MACE-MPA-0 (machine-learned potential) predicts that monoclinic Mo₂ZrHfC₄ (C2/m) (-0.8% biaxial strain in the (001) plane) has an E_strained − E_unstrained of 2.847 meV atom⁻¹ and an average in-plane stress (σxx + σyy)/2 (tensile > 0) of -5.059 GPa.
In the lab, BaSrTi2O6 (alloy, Pm-3m) shows a smallest direct gap of 3.96 eV (film, optical transmittance). HSEsol gives rhombohedral BaSrTi₂O₆ (BST50) (R3m) (-2% biaxial strain in the (0001) plane) a calculated Eg^dir of 3.361 eV.
PBE gives an isolated sheet of TiHf₃Se₈ (remark: doubtful: the gap is so narrow that the bands may be inverted) an electron effective mass m* of 0.41 m₀.
PBEsol gives M'-lutetium tantalate an E − E(P4̄m2) of -168.1 meV atom⁻¹.
When ZnS (F-43m) is measured, the band gap is 3.54 eV (β, 300 K). PBE gives sphalerite (zinc sulfide) a calculated Eg^dir of 2.245 eV.
PBE+D3(BJ) predicts that Mo2SSe3 (P-3m1) (+0.75% biaxial strain in the (0001) plane) has a hole effective mass (harmonic mean over directions) of 0.866 m₀, an E_strained − E_unstrained of 1.391 meV atom⁻¹ and an average in-plane stress (σxx + σyy)/2 (tensile > 0) of 1.706 GPa.
r2SCAN gives Pt4Co2Ge3 (Amm2) a calculated VBM–CBM gap of 0.0 eV.
Experimentally, unstrained TiSe2 (P-3m1) has a volume of 21.60 Å³/atom (diffraction). LDA gives 1T-titanium diselenide (P3̄m1) (+1% biaxial strain in the (0001) plane) a volume of 20 Å3/atom.